Calculated properties

triclinic TlInP<sub>2</sub>Se<sub>6</sub> [P-1, #2] by DFT (PBE) (remark: it relaxed far from the starting structure) => length of lattice vector b 8.327 Å, c 12.338 Å, α 103.58 deg, β angle 94.29 deg, γ 107.59 deg
spinel NiCr<sub>2</sub>O<sub>4</sub> [Fd-3m, #227] by r2SCAN+U => polycrystalline shear modulus G 64.8 GPa, isotropic modulus of elasticity E 175 GPa, Poisson's ratio (polycrystalline average) 0.349
orthorhombic CsCdAuS<sub>2</sub> [Cmme, #67] by r2SCANh => calculated minimum direct energy gap 3.50 eV
reedmergnerite (NaSi<sub>3</sub>BO<sub>8</sub>) by BEEF-vdW, Reuss's bound, as under hydrostatic pressure => bulk modulus 70 GPa [experimental value: bulk modulus 69 GPa (reedmergnerite, single crystal, high-pressure X-ray diffraction)]
topaz-OH (Al<sub>2</sub>SiO<sub>4</sub>(OH)<sub>2</sub>) [Pnma, #62] by revTPSS => formation enthalpy -2.40 eV atom⁻¹
KSbSe2 [P-1], on the r2SCAN+rVV10 structure by LC-ωPBE => calculated E<sub>gap</sub> 6.39 eV
Ba6BiB3S12 [P21/c], on the r2SCAN+rVV10 structure by mBJ => calculated E<sub>gap</sub> 3.27 eV
tetragonal scheelite BiVO<sub>4</sub> by r2SCAN+D3 => static dielectric constant 61.3 [experimental value: BiVO4 (C2/c): static permittivity 68 (polycrystal, microwave measurement at 5 GHz)]
rock-salt RbI by r2SCAN+D3 => longitudinal sound velocity 2.36 km/s, v<sub>T</sub> 1.28 km/s, θ<sub>D</sub> 107 K [experimental value: longitudinal speed of sound 2.24 km/s (B1, polycrystal), transverse speed of sound 1.179 km/s (NaCl structure, polycrystal, derived from elastic constants and density, VRH average), Debye temperature 99 K (NaCl type, 298 K, diffraction, X-ray Debye-Waller factors)]
rhodochrosite (MnCO3) [R-3c] by HSEsol => calculated minimum direct energy gap 5.37 eV
orthorhombic CsSmGeSe<sub>4</sub> [P2<sub>1</sub>2<sub>1</sub>2<sub>1</sub>, #19] by BLYP => volume 36.1 Å³ per atom [experimental value: volume 31.04 Å³/atom (298 K, diffraction)]
trigonal Cs<sub>2</sub>HfF<sub>6</sub> [P-3m1, #164] by B3LYP => formation enthalpy -3.71 eV atom⁻¹
stibnite-type Bi<sub>2</sub>S<sub>3</sub> by revTPSS (remark: without LO-TO splitting) => top zone-centre optical mode 293 1/cm
scheelite-type EuWO<sub>4</sub> by DFT (PBE) => magnetic moment 1.17 Bohr magnetons per atom
A15 Nb3Sn [Pm-3n] by BEEF-vdW => volume 18.9 Å³ per atom [experimental value: volume 18.49 Å³/atom (diffraction)]
zinc-blende InP [F-43m] by BLYP => lattice parameter a 6.073 Å [experimental value: a = 5.86 Å (cubic)]
NbN [Fm-3m] by r2SCAN-L => lattice parameter a 4.420 Å [experimental value: a = 4.37 Å (NaCl type)]
tetragonal spinel LiZnNbO4 [P4322] by r2SCAN0 => static dielectric constant 15.0 [experimental value: static permittivity 14.6 (powder, microwave resonance at 8.7 GHz)]
orthorhombic CaZrO<sub>3</sub> [Pnma, #62] by r2SCAN+D3 => formation enthalpy -3.64 eV atom⁻¹ [experimental value: formation enthalpy -1767 kJ/mol (298 K, Kubaschewski's thermochemical tables)]
monoclinic K<sub>2</sub>WO<sub>4</sub> [C2/m, #12] by revPBE+D3 => lattice parameter a 12.479 Å, length of lattice vector b 6.166 Å, c 7.606 Å, β angle 115.61 deg [experimental value: a = 12.39, b = 6.105, c = 7.56 Å (crystal structure determination, on the paper's own axes)]
6H-perovskite Ba<sub>3</sub>MgSb<sub>2</sub>O<sub>9</sub> by r2SCAN meta-GGA => ion-clamped dielectric constant 3.68
LiNbO3-type LiTaO<sub>3</sub> by r2SCAN+D3 => volume 10.4 Å³ per atom [experimental value: volume 10.56 Å³/atom (diffraction)]
L10 FePt by vdW-DF3-opt2 (remark: in its own antiferromagnetic order) => magnetic moment 0.00 Bohr magnetons per atom [experimental value: net moment 1.7 μB/atom]
orthorhombic NaBaP<sub>3</sub>O<sub>9</sub> [P2<sub>1</sub>2<sub>1</sub>2<sub>1</sub>, #19] by AM05 => calculated minimum direct energy gap 5.55 eV
α-Na<sub>2</sub>IrO<sub>3</sub> by vdW-DF3-opt2 => lattice parameter a 5.484 Å, length of lattice vector b 9.461 Å, c 5.556 Å, β angle 109.54 deg [experimental value: a = 5.427, b = 9.395, c = 5.614 Å (monoclinic honeycomb, single crystal, x-ray diffraction, on the paper's own axes)]
orthorhombic Cd<sub>4</sub>P<sub>2</sub>I<sub>3</sub> [Pbca, #61] by optB88-vdW => formation enthalpy -0.36 eV atom⁻¹
Pd2ZrIn [Fm-3m] by r2SCAN+D3 => volume 17.5 Å³ per atom
1T-ZrS<sub>2</sub> [P-3m1, #164] by BLYP (remark: it relaxed far from the starting structure) => static dielectric constant 24.8 [experimental value: static permittivity 34.5 (CdI2 type, in the basal plane, 298 K, infrared reflectance)]
ilmenite NaBiO<sub>3</sub> [R-3, #148], on the r2SCAN structure by G0W0 from HSE06 => calculated E<sub>gap</sub> 3.49 eV [experimental value: band gap 2.6 eV]
pyrite FeS2 [Pa-3] by HSE06 hybrid DFT => lattice parameter a 5.422 Å [experimental value: a = 5.405 Å (pyrite)]
orthorhombic Sr<sub>2</sub>Bi<sub>2</sub>O<sub>5</sub> [Pnma, #62] by DFT (PBEsol) => volume 18.5 Å³ per atom
orthorhombic Al<sub>2</sub>W<sub>3</sub>O<sub>12</sub> by r2SCAN+D4 => maximum Gamma-point phonon wavenumber with the LO-TO correction 1065 1/cm